DFT (PBEsol) run on Pt4AsP6N (P1) finished: shear modulus (Hill average) = 102.6 GPa, Young's modulus (Hill average) = 259.3 GPa, highest zone-centre vibration of the computed cell = 647.7 cm⁻¹, energy of mixing from Pt2P3N and Pt2AsP3 in the P21 structure = 42.84 meV/atom, Poisson's ratio (Hill average) = 0.264, longitudinal speed of sound in a polycrystal = 5.747 km/s
PET-OMat-S+D3(BJ) (machine-learned potential) run on 2H-WSe2 (P63/mmc), +1.5% shear strain between [11-20] and [0001] finished: mean lattice thermal conductivity at 300 K = 33.56 W/(m K), lattice thermal conductivity across the c axis at 300 K = 49.26 W/(m K), lattice thermal conductivity along the c axis at 300 K = 2.156 W/(m K), mean lattice thermal conductivity at 300 K with a single isotope of each element = 36.46 W/(m K) [experiment: unstrained WSe2 (P63/mmc): thermal conductivity = 40 W/(m K) (in the basal plane, 295 K, time-domain thermoreflectance), thermal conductivity = 2.45 W/(m K) (along c, 295 K, time-domain thermoreflectance)]